Calculated properties

When KAgZrTe₃ [P2₁/m] is calculated with r2SCAN meta-GGA, the bulk modulus is 25 GPa.
When CuGeAsTe [R3m] is calculated with r2SCAN meta-GGA, the bulk modulus is 63 GPa.
We ran r2SCAN+U on brannerite-type MnV₂O₆ and found that its bulk modulus is 79 GPa.
When Er₂Ti₂O₅S₂ [I4/mmm] is calculated with r2SCAN meta-GGA, the bulk modulus is 149 GPa.
When Ru₃SnC [Pm-3m] is calculated with r2SCAN meta-GGA, the bulk modulus is 266 GPa.
We ran r2SCAN meta-GGA on hexagonal ZrO and found that its bulk modulus is 211 GPa.
When Ag₂Ga₂SeS₃ [C2] is calculated with r2SCAN+rVV10, the bulk modulus is 67 GPa.
Experiment gives AlN (Fm-3m) a bulk modulus of 304 GPa (shock compression equation of state). We ran r2SCAN meta-GGA on rock-salt AlN and found that its bulk modulus is 276 GPa.